CuAu-ordered CuInS2: calculated and measured properties

Lattice constant a
- calculated, HSE06: 3.949 Å
- calculated, r2SCAN: 3.932 Å
- calculated, PBEsol: 3.903 Å
- expt.: 3.932 Å (single crystal, single-crystal X-ray diffraction)

Lattice constant c
- calculated, HSE06: 5.523 Å
- calculated, PBEsol: 5.451 Å
- calculated, r2SCAN: 5.488 Å
- expt.: 5.498 Å (single crystal, single-crystal X-ray diffraction)